Calculated properties

When cadmium-site strontium (Sr(Cd)) in tetragonal CdAs2 (I4122, No. 98) (1 out of 16) is calculated with rMS-RPBEl, the calculated widest gap near the Fermi level is 0.528 eV and the calculated gap between filled and empty levels is 0.528 eV. Experimentally, undoped CdAs2 (I4122) has a band gap of 1.0 eV (298 K).
We ran r2SCAN on hexagonal TiRhGe (11-20) (P63/mmc, No. 194) (thickness t = 8.6 Å) and found that its work function is 4.46 eV.
When monoclinic Pd6Cu2Ge (C2/m, No. 12) is calculated with HSE06, the density of states within about 0.2 eV of the Fermi level is 0.264 states/eV per atom.
We ran HISS on Ti substituting for Bi in Zn2BiVO6 (P-1) (1 in 4) and found that its calculated widest gap near the Fermi level is 3.535 eV, its calculated gap between filled and empty levels is 3.535 eV, its net spin moment of the cell is 1 μB and its largest spin moment on one atom is 0.783 μB. When undoped Zn2BiVO6 (P-1) is measured, the band gap is 2.4 eV (powder, diffuse reflectance).
When a neutral Sn vacancy in La3IrNi2Sn3 (P31m) (27-atom cell, from the pure elements) is calculated with SevenNet-l3i5 (machine-learned potential), the formation energy is 1.88 eV.
We ran HSE06 on the (11-20) surface of KPF6 (R-3) (14.6 Å film) and found that its calculated band gap is 9.61 eV.
When a neutral zirconium-on-copper antisite (Zr(Cu)) in hexagonal Zr5CuSb3 (P63/mcm, No. 193) (relative to the pure elements, supercell of 36 atoms) is calculated with HSE06 (remark: doubtful: it includes the strain energy of another functional's geometry), the formation energy is 2.75 eV.
We ran r2SCAN0 on cristobalite-type GeO2 (P41212, No. 92) and found that its calculated widest gap near the Fermi level is 6.664 eV and its calculated gap between filled and empty levels is 6.664 eV. Experimentally, GeO2 (rutile, P42/mnm) has a band gap of 4.68 eV (10 K, optical absorption).
When niobium-site magnesium (Mg(Nb)) (11-fold site) in orthorhombic Nb5Si3 (Fmmm, No. 69) (1 out of 20) is calculated with rev-vdW-DF2 (remark: doubtful: it includes the strain energy of another functional's geometry), the substitution energy is 1.82 eV.
We ran PBEsol on a neutral Al interstitial in In3Al5P8 (R3m) (48-atom cell) (remark: doubtful) and found that its net spin moment of the cell is 0.087 μB and its largest spin moment on one atom is 0.002 μB.
When germanium-site iron (Fe(Ge)) (4-fold site) in tetragonal Ge3N4 (I41/amd, No. 141) (1 out of 12) is calculated with PBEsol, the calculated gap between filled and empty levels is 0.000 eV.
We ran EV93 on the (010) surface of LuSeO3Cl (Pnma) (10.2 Å film) and found that its calculated smallest direct gap is 4.593 eV.